Simulation summary

- VW2N3 (P-62c): HSE (remark: doubtful: it includes the strain energy of another functional's geometry) formation enthalpy -0.6 eV/atom
- VMoPt4 (Pmmm): r²SCAN formation enthalpy -0.5 eV/atom
- MgCd2STe2 (C2): HSE (remark: doubtful) formation enthalpy -0.7 eV/atom
- YNi4Ge (Cmmm): GGA-PBEsol formation enthalpy -0.5 eV/atom
- TaWCu2 (Pm): PET-OMat-S (machine-learned potential) formation enthalpy 0.2 eV/atom
- CaAuCd3 (I4mm): r²SCAN formation enthalpy -0.4 eV/atom
- CsRbZn2Bi2 (P4mm): GGA-PBEsol formation enthalpy -0.2 eV/atom
- CaCl2-type RuO2: GGA-PBEsol formation enthalpy -1.1 eV/atom; vs measured: RuO2 (P42/mnm): formation enthalpy -305.1 kJ/mol, or -1.054 eV/atom (298 K, Kubaschewski thermochemical tables)
- Zr2PtH2 (I4/mmm): r²SCAN formation enthalpy -0.8 eV/atom
- NaTiSe2 (I-4m2): HSE formation enthalpy -1.2 eV/atom
- Ti4AlSiC2 (P-6m2): r²SCAN formation enthalpy -0.9 eV/atom
- MgCu2-type BaPd2: r²SCAN formation enthalpy -0.7 eV/atom
- NaK2AgO2 (I4/mmm): r²SCAN formation enthalpy -1.0 eV/atom
- Zn2ZrO4 (Pbam): MS1 (remark: doubtful: it includes the strain energy of another functional's geometry) formation enthalpy -2.3 eV/atom
- Li2MgI4 (C2/m): GGA-PBEsol formation enthalpy -1.3 eV/atom
- CaHfSb (P4/nmm): r2SCAN+SOC formation enthalpy -0.8 eV/atom